| crystal | space group | system | expt. | functional | remark | top zone-centre optical mode [cm-1] |
|---|---|---|---|---|---|---|
| Mo1 Nb1 P3 Zr1 | R3 | - | - | PBEsol | without LO-TO splitting | 395 |
| ordered Si0.25Ge0.75 | R-3m | - | - | PBEsol | without LO-TO splitting | 461 |
| cubic CaF2 | - | shear strain of +2.25% between the [001] and [110] directions | unstrained CaF2 (fluorite, Fm-3m): highest zone-centre phonon 320 cm⁻¹ (Raman spectroscopy) | r2SCAN | without LO-TO splitting | 330 |
| C1 Ge2 Sn5 | Pmm2 | - | - | PBEsol | without LO-TO splitting | 525 |
| Au2 Ge1 Te3 | Cmc21 | - | - | HSE06+D3(BJ) | doubtful: the cells may differ in a second way, such as a distortion that only some of them made, so their differences needn't come from the stated change; without LO-TO splitting | 245 |
| Cl1 Cs1 F6 | R-3 | - | - | r2SCAN | without LO-TO splitting | 579 |
| Ag2CuSiTe4 | I-42m | +3% uniaxial strain along [001], other dimensions held | - | r2SCAN | without LO-TO splitting | 311 |
| Ba1 Cu1 Se3 Y1 | Cmcm | under biaxial strain of -3% in the (001) plane | - | PBEsol | without LO-TO splitting | 214 |
| Co1 Cu1 Pt2 | P4/mmm | - | - | optPBE-vdW | without LO-TO splitting | 238 |
| Fe1 Te1 | P63/mmc | lattice fixed to that of PdTe | - | PBEsol | without LO-TO splitting | 147 |
| ScSbS3 | R3c | - | - | r2SCAN | without LO-TO splitting | 354 |
| AgAuIn2 | P4/mmm | at 10 GPa | - | HSE06 | without LO-TO splitting | 205 |
| Pb2SiGe3 | Cm | at 4 GPa | - | PET-OMat-S (machine-learned potential) | without LO-TO splitting | 381 |
| WRu4Al3 | I4/mmm | -1.5% uniaxial strain along [100] | - | HSE06 | without LO-TO splitting | 384 |
| As3 Sr1 | C2/m | - | - | PET-MAD-S 1.6 (machine-learned potential) | without LO-TO splitting | 240 |
| AgCuC2 | C2/m | on the lattice of AgCuO2 | - | PBEsol | without LO-TO splitting | 823 |
| Cd1 Li2 S4 Sn1 | I-42m | under biaxial strain of -3% in the (001) plane | - | r2SCAN | without LO-TO splitting | 377 |
| D022 TaAl3 | - | shear strain of +2.25% between the [100] and [001] directions | - | PET-OMAD-S (machine-learned potential) | without LO-TO splitting | 345 |
| Al4 As2 N1 P1 | Pm | - | - | PBEsol | without LO-TO splitting | 619 |
| Al3 As1 In1 Sb3 | R3m | lattice fixed to that of InAl3PSb3 | - | PBEsol | without LO-TO splitting | 362 |
| Sc4Zn3Mg | R-3m | - | - | PET-MAD-S 1.6 (machine-learned potential) | without LO-TO splitting | 279 |
| Ca4 O5 Zn1 | I4 | shear strain of +5.4% between the [001] and [110] directions | - | r2SCAN | without LO-TO splitting | 453 |
| Ga2 N1 P1 | P-4m2 | - | - | PBEsol | without LO-TO splitting | 534 |
| Mg2HgSn | Fm-3m | - | - | PET-MAD-S 1.6 (machine-learned potential) | without LO-TO splitting | 174 |